{"compound": "AlB3N4", "space_group": "Pmm2", "method": "B3LYP", "theoretical direct gap Eg,dir [eV]": 4.831}
{"compound": "cubic Laves phase Be2Ta", "system": "pressurized to 12 GPa", "method": "r²SCAN", "remark": "without LO-TO splitting", "ω_max(Γ) [1/cm]": 709}
{"compound": "Pb5Sn2S5Se2", "space_group": "R3m", "method": "PET-OMAD-S (machine-learned potential)", "lowest ω_opt(Γ) (< 0 if imaginary) [1/cm]": 24.97}
{"compound": "Ti3P2S3", "space_group": "P-62m", "system": "biaxially strained by -1.5% in the (0001) plane", "method": "GGA-PBE", "theoretical electronic band gap [eV]": 0.00}
{"compound": "wurtzite magnesium oxide", "system": "biaxially strained by -1.5% in the (11-20) plane", "measured": "unstrained MgO (Fm-3m): volume = 9.35 Å³/atom (300 K, diffraction)", "method": "MACE-MPA-0 (machine-learned potential)", "V/N [Å3/atom]": 11.9}
{"compound": "lanthanum bismuth gallium oxide LaBiGa2O6", "space_group": "P4/mmm", "method": "HSE06@PBE", "theoretical direct gap Eg,dir [eV]": 4.184}
{"compound": "orthorhombic chromium vanadate", "space_group": "Cmcm", "system": "uniaxially strained by -0.5% along [001]", "method": "SCAN", "electron effective mass [m_0]": 1.11}
{"compound": "Cu", "space_group": "Fm-3m", "measured": "shear modulus = 48.3 GPa (293 K, 99.9% purity), Young's modulus = 120 GPa (293 K, soft), C11 = 168.4 GPa (cubic, single crystal, 298 K), C12 = 122 GPa (fcc), C44 = 75 GPa (from elastic measurements), Poisson's ratio = 0.33 (fcc, approximate)", "method": "GFN1-xTB (tight binding)", "Hill shear modulus [GPa]": 18.45, "polycrystalline Young's modulus (Hill) [GPa]": 51.00, "C11 [GPa]": 86.77, "C12 [GPa]": 64.66, "C44 [GPa]": 26.01, "ν (Hill average)": 0.382}